Simulation summary

With PBEsol, we obtain for TlGaTe2 [Ama2] a calculated smallest direct gap of 0.189 eV. With r2SCANh, we obtain for Cu2HgSiS2TeSe [P1] (-1.5% biaxial strain in the (001) plane) a calculated smallest direct gap of 1.190 eV. With HSE06, we obtain for In4B3P7 [Imm2] a calculated smallest direct gap of 1.140 eV. Calculations on Ag2MgSiSeTe3 [Cm] with HSE06 yield a calculated smallest direct gap of 1.415 eV. With r2SCAN+D3(BJ), we obtain for C4H6N6O3 [C2/c] (+2.4% biaxial strain in the (001) plane, other dimensions held) a calculated smallest direct gap of 2.565 eV. Calculations on RuFeP4 [P2/m] (+2% biaxial strain in the (001) plane, other dimensions held) with r2SCAN yield a calculated smallest direct gap of 0.697 eV. With DD-r2SCANH, we obtain for Si [C2/m] (+1.2% biaxial strain in the (010) plane) a calculated smallest direct gap of 1.358 eV. In the lab, unstrained Si (Fd-3m) shows a smallest direct gap of 3.4 eV (300 K). With HSEsol, we obtain for FeSbO4 [I4_1md] (spins alternating (001) planes) a calculated smallest direct gap of 2.860 eV and a maximum spin magnetic moment on a single atom of 4.215 Bohr magnetons. With HSE06, we obtain for Ca2Ni2O5 [P4/mmm] (+3.6% biaxial strain in the (110) plane, other dimensions held) (remark: doubtful) a calculated smallest direct gap of 0.817 eV. With r2SCAN+rVV10, we obtain for CdSn3O4 [I4mm] (at 8 GPa) a calculated smallest direct gap of 1.200 eV. Calculations on MgGe2O5 [P-1] with HSE06 yield a calculated smallest direct gap of 4.709 eV. With mBEEF, we obtain for CuZnHgBSe4 [I-4] (-1% uniaxial strain along [100]) a calculated smallest direct gap of 0.625 eV. With HSE06+D3(BJ), we obtain for HgF [I4/mmm] a calculated smallest direct gap of 3.474 eV. With r2SCAN+rVV10, we obtain for W3MoS7Te [P3m1] a calculated smallest direct gap of 0.972 eV. Calculations on Y2In4O9 [Cm] (+1% biaxial strain in the (001) plane) with PBEsol yield a calculated smallest direct gap of 1.608 eV. With r2SCAN0, we obtain for CS2 [P4_2/mnm] (at 2 GPa) a calculated smallest direct gap of 4.440 eV. With TM, we obtain for B-Ta2O5 a calculated smallest direct gap of 3.429 eV. In the lab, Ta2O5 (Amm2) shows a band gap of 4.0 eV (powder, diffuse reflectance). Calculations on ordered Rb0.5Na2.5As [Immm] with HSE06 yield a calculated smallest direct gap of 0.381 eV. With DD-r2SCANH, we obtain for GeIBr2 [C2/m] (at 3 GPa) a calculated smallest direct gap of 3.899 eV. With WC, we obtain for TaVO5 [Pmc2_1] a calculated smallest direct gap of 1.871 eV. With r2SCANh, we obtain for B2S2O9 [C2] (+1% biaxial strain in the (001) plane) a calculated smallest direct gap of 9.101 eV. With GW (G₀W₀@HSE06), we obtain for ordered In0.6Sc0.4N [C2/m] a calculated smallest direct gap of 2.835 eV. With PBEsol, we obtain for Sc2Al3BN6 [R3] a calculated smallest direct gap of 3.200 eV. Calculations on C4H5NO4S [P-1] (+3% biaxial strain in the (001) plane) with HSE06+D3 yield a calculated smallest direct gap of 5.046 eV.